Simulation summary

When O4 Si1 Sn1 [No. 3] (uniaxially strained by -1% along [010]) is calculated with PET-OMat-S (machine-learned potential), the volume is 15 Å³/atom.
We ran GW (G₀W₀@PBE) on Al1 As1 In2 P2 [No. 156] and found that its theoretical smallest direct gap is 0.889 eV.
We ran PET-MAD-S 1.6 (machine-learned potential) on W3AlC2 [P63/mmc] and found that its bulk modulus is 244 GPa.
We ran MS2 on Mg1 N2 Si1 [No. 46] (cell parameters taken from MgGeN2) and found that its theoretical band gap is 0.3 eV. In experiments on unstrained Mg1 N2 Si1 (wurtzite-type superstructure, orthorhombic, Pna21), the band gap is 5.6 eV (powder, X-ray absorption and emission spectroscopy).